Calculated properties

With r²SCAN+rVV10, we obtain for In5KS8 (C2/m) a volume of 23.5 Å³/atom. Calculations on BaAg3Ga2 (P6/mmm) with DFT (r2SCAN) yield a volume of 22.1 Å³/atom. Calculations on Co2NpGe2 (I4/mmm) with DFT (r2SCAN) yield a volume of 16.2 Å³/atom. With r²SCANh, we obtain for In2ZnGeN4 (I-42m) a volume of 13.3 Å³/atom. Calculations on Cr2MgF12 (P-1) with r²SCAN+rVV10 yield a volume of 11.8 Å³/atom. With DFT (r2SCAN), we obtain for GaLaSe2 (Pm) a volume of 25.0 Å³/atom. Measurements on Ag6SrO4 (Pnna) find a volume of 16.39 Å³/atom (diffraction). With DFT (r2SCAN), we obtain for Ag6SrO4 (Pnna) a volume of 16.4 Å³/atom. Calculations on GaAg2BS4 (I-4) with DFT (r2SCAN) yield a volume of 18.8 Å³/atom.